DFT-PBEsol predicts that the (110) surface of Mn2IrAu in P4/mmm (7.9 Å film) (remark: not the ground state) has a net magnetic moment of 1.9 μB per atom. PET-OMat-S (machine-learned potential) predicts that the point defect P_{Si} (next to 2 Ge and 2 Si) in GeSi5 in Imm2 (substituted fraction x = 1/25) has a substitution energy of 0.1 eV. DFT-PBEsol gives a neutral N vacancy (site 1 of 7) in Hf7ZrCN7 in P1 (32-atom cell) a mean outward shift of the defect site's first shell of neighbours of 0.037 Å and a largest shift of a host atom of 0.078 Å. DFT-PBEsol predicts that the (001) surface plane of lautite (CuAsS) (film 8.1 angstroms in thickness) has a mean distance to the nearest neighbour of 2.200 Å, a distance between the film's outermost nuclei of 6.970 Å and a shortest distance between two atoms of 2.118 Å. DFT-PBE gives AlLuGa2O6 in R3 a calculated band gap of 3.4 eV. PET-OMat-S (machine-learned potential) gives CaZn4Pd in Cmmm a shear modulus (Hill average) of 34.14 GPa, a Young's modulus (Hill average) of 88.38 GPa, a highest zone-centre vibration of the computed cell of 222.2 cm⁻¹, an energy of mixing from CaPd5 and CaZn5 in the P6/mmm structure of -164.4 meV/atom, a Poisson's ratio (Hill average) of 0.295 and a longitudinal speed of sound in a polycrystal of 4.301 km/s. PET-MAD-S 1.6 (machine-learned potential) predicts that HfTiCN(11-20) surface in R3m (film 4.7 angstroms in thickness) has a surface energy of 3.7 J/m². WC predicts that ordered PbTe0.25S0.75 in Pm-3m (remark: doubtful: it includes the strain energy of another functional's geometry) has an energy of mixing from PbS and PbTe in the Fm-3m structure of 76.36 meV/atom. DFT-PBEsol predicts that AlIn2As3(010) surface in Cc (film 12.8 angstroms in thickness) has an ionization potential of 5.0 eV. DFT-PBEsol gives the (010) surface of Hf2TiC3 in Cmmm (13.5 Å film) a surface energy of 1.9 J/m². DFT-PBEsol predicts that ordered Mg0.25Zn0.75O(100) surface in Imm2 (film 3.5 angstroms in thickness) has an electron affinity of 3.8 eV. SCAN gives FeSc6Sb2 in P-62m a formation energy of -0.6 eV per atom. Experiment gives PtSi (Pnma) a formation enthalpy of -120 kJ/mol (298.15 K). DFT-PBE predicts that orthorhombic PtSi (remark: doubtful: it includes the strain energy of another functional's geometry) has a formation energy of -0.6 eV per atom. DFT-PBEsol predicts that Al2CuPt(100) surface in P21 (film 14.2 angstroms in thickness) has a mean distance to the nearest neighbour of 2.490 Å, a distance between the film's outermost nuclei of 13.31 Å and a shortest distance between two atoms of 2.396 Å. DFT (LDA) predicts that a two-dimensional crystal of SnGeBi4Te8 in C2/m (layer number N = 1) (remark: doubtful: it includes the strain energy of another functional's geometry) has a formation energy of -0.2 eV per atom. DFT-PBEsol predicts that the neutral point defect V_{Al} (site 5 of 5) in ordered W0.5Mo0.5Al5 in P312 (vs. pure elements, 36 atoms/cell) (remark: doubtful: it includes the strain energy of another functional's geometry) has a formation energy of 2.2 eV.